First-principles data

According to LDA, Al2AsSb (space group #123) has a DOS within ~0.2 eV of EF of 0.527 states/eV per atom. At the LDA level, Mo6CoCu (space group #200) shows a DOS within ~0.2 eV of EF of 1.219 states/eV per atom. At the LDA level, Hf4Al2CN (space group #164) (+1.5% biaxial strain in the (0001) plane) shows a DOS within ~0.2 eV of EF of 0.341 states/eV per atom, a strain energy Es of 6.178 meV per atom and an average in-plane stress (tensile positive) of 4.343 GPa. According to GGA-PBE, MgTl2As2 (space group #166) (on the lattice of MgAl2As2) has a DOS within ~0.2 eV of EF of 0.204 states/eV per atom. According to GGA-PBEsol, In4P2BiSb (space group #8) has a DOS within ~0.2 eV of EF of 0.091 states/eV per atom. At the r²SCAN level, TiHfGe2Si2 (space group #5) shows a DOS within ~0.2 eV of EF of 0.326 states/eV per atom. According to GGA-PBEsol, D023 HfAl3 (space group #139) has a DOS within ~0.2 eV of EF of 0.284 states/eV per atom. At the PW91 level, cubic Laves phase LuAl2 shows a DOS within ~0.2 eV of EF of 0.587 states/eV per atom. According to GGA-PBE, Co3Au3Sn2 (space group P-6m2) (+3% biaxial strain in the (0001) plane) has a DOS within ~0.2 eV of EF of 1.065 states/eV per atom, a spin polarization ratio near the Fermi energy of -56.53 % and a maximum local spin moment of 1.164 μB. At the r²SCAN level, AlB2-type MgB2 (space group #191) shows a DOS within ~0.2 eV of EF of 0.218 states/eV per atom, a ⟨vF⟩ of 8.762 10⁵ m/s, a Hill-averaged shear modulus GH of 129.2 GPa, a Hill-averaged Young's modulus of 303.3 GPa, a C11 of 456.4 GPa and a C12 of 42.26 GPa. Experimentally, it has a shear modulus of 115.3 GPa (ceramic, resonant ultrasound spectroscopy) and a Young's modulus of 385 GPa (single crystal, 60 mN load, inclusion grains in sintered sample, nanoindentation). According to GGA-PBEsol, Pt6PdSi2 (space group #189) has a DOS within ~0.2 eV of EF of 0.730 states/eV per atom. At the GGA-PBEsol level, Ti3TaSi4 (space group #47) (-2.4% uniaxial strain along [001]) shows a DOS within ~0.2 eV of EF of 0.598 states/eV per atom, a strain energy Es of 3.858 meV per atom and a uniaxial tensile stress (negative in compression) of -3.549 GPa. At the revPBE level, W3Ru3P2 (space group #6) shows a DOS within ~0.2 eV of EF of 0.695 states/eV per atom. According to revPBE+SOC, bcc In has a DOS within ~0.2 eV of EF of 0.471 states/eV per atom and a ⟨vF⟩ of 14.40 10⁵ m/s. At the LDA level, B2 RhAl shows a DOS within ~0.2 eV of EF of 0.273 states/eV per atom and a ⟨vF⟩ of 5.667 10⁵ m/s. At the r2SCAN+rVV10 level, TiRuAgAl (space group #216) shows a DOS within ~0.2 eV of EF of 0.679 states/eV per atom and a ⟨vF⟩ of 4.030 10⁵ m/s.